Calculated properties

N<sub>2</sub>SiZn [R3m] was studied in GGA-PBEsol, where its directional harmonic mean hole mass ⟨1/m<sub>h</sub>*⟩⁻¹ equals 0.595 m₀.
Br<sub>6</sub>CsNaPb<sub>2</sub> [P4/mmm] (P = 1 GPa) was studied in PBEsol+D3(BJ), where its average volume per atom equals 37.1 Å^3/atom.
Within GGA-PBEsol, CGe<sub>2</sub>Si [P-4m2] is found to have a density of electronic states g(E) within roughly 0.2 eV on either side of the Fermi level of 0.071 states/eV per atom.
Within LDA, a two-dimensional (2D) nanosheet of HfSSe is found to have an electron affinity χ of 5.42 eV.
Within PBE+U, LiZnFeF6 [P-31c] is found to have a ΔE<sub>f</sub> of -2.76 eV per atom.
Within LAK, InLi [R-3m] (remark: doubtful: it includes the strain energy of another functional's geometry) is found to have a ΔE relative to Fd-3m of 133.0 meV/atom.
Within revPBE, Ag<sub>2</sub>NbO<sub>6</sub>Ta [Amm2] is found to have an average volume per atom of 18.3 Å^3/atom.
In experiments on unstrained Ga2O3 (C2/m), the volume is 10.44 Å³/atom (273 K, diffraction). Within SevenNet-0 (machine-learned potential), Ga2O3 [R-3] (+2.4% uniaxial strain along [0001]) is found to have an average volume per atom of 10.7 Å^3/atom.